| compound | space group | case | functional | remark | V/N [Å³/atom] | measured |
|---|---|---|---|---|---|---|
| Mg4SeTe3 | Pmn21 | - | SCAN+rVV10 | - | 31.3 | - |
| VSn2S5Se | P3m1 | - | BEEF-vdW | doubtful: it relaxed to a cell whose proportions differ from the given one's by over 8% | 24.2 | - |
| MgZn2O3 | P3m1 | +1% biaxial strain in the (0001) plane | rigid-ion Morse (force field) | - | 11.9 | - |
| Ti3Sb | Pm-3n | - | AM05 | - | 17.1 | volume 17.76 Å³/atom (diffraction) |
| BaInAu2Zn | I-4m2, tetragonal | - | LDA | - | 22.8 | - |
| CaMoB4 | P6/mmm, hexagonal | - | r2SCAN | - | 10.0 | - |
| BiSbIn2O6 | Pmn2_1, orthorhombic | - | HSE12 | - | 13.5 | - |
| Y2InGe | Amm2, orthorhombic | - | SevenNet-0 (machine-learned potential) | - | 25.8 | - |